Computed values

tetragonal CaBe2N2 in P4/mbm, No. 127 was studied in DFT-r2SCAN, where its cell volume per atom equals 11 Å3/atom. Experiment gives CaBe2N2 (I4/mcm) a volume of 10.64 Å³/atom (diffraction). orthorhombic LaScPd in Amm2, No. 38 (treated as non-magnetic) was studied in DFT-r2SCAN, where its cell volume per atom equals 25 Å3/atom. tetragonal CoMn2O6 in P42/mnm, No. 136 was studied in r²SCAN+U, where its cell volume per atom equals 9 Å3/atom. hexagonal ThHfPd6 in P63/mmc, No. 194 was studied in DFT-r2SCAN, where its cell volume per atom equals 17 Å3/atom. Within DFT-r2SCAN, CaAlCrO4 in P-1 is found to have a cell volume per atom of 11 Å3/atom. Within DFT-r2SCAN, tetragonal Ti4GeO10 in I41/a, No. 88 is found to have a cell volume per atom of 11 Å3/atom. Within DFT-PBEsol, Nb4SiS4 in I4/mcm is found to have a cell volume per atom of 27 Å3/atom. monoclinic BaGeSiO5 in P21/m, No. 11 was studied in DFT-HSE06, where its cell volume per atom equals 16 Å3/atom. orthorhombic rubidium lead bromide (RbPbBr3) in Cmcm, No. 63 was studied in r²SCAN+rVV10, where its cell volume per atom equals 35 Å3/atom. orthorhombic mercury telluride (HgTe) in Pmma, No. 51 was studied in r²SCAN+rVV10, where its cell volume per atom equals 35 Å3/atom. In the lab, HgTe (F-43m) shows a volume of 33.50 Å³/atom (diffraction). Within DFT-r2SCAN, MnAs in P4/nmm is found to have a cell volume per atom of 22 Å3/atom. Measurements on MnAs (Pnma) find a volume of 16.73 Å³/atom (diffraction). orthorhombic Sr2ZnHfO5 in Ima2, No. 46 was studied in DFT-r2SCAN, where its cell volume per atom equals 15 Å3/atom.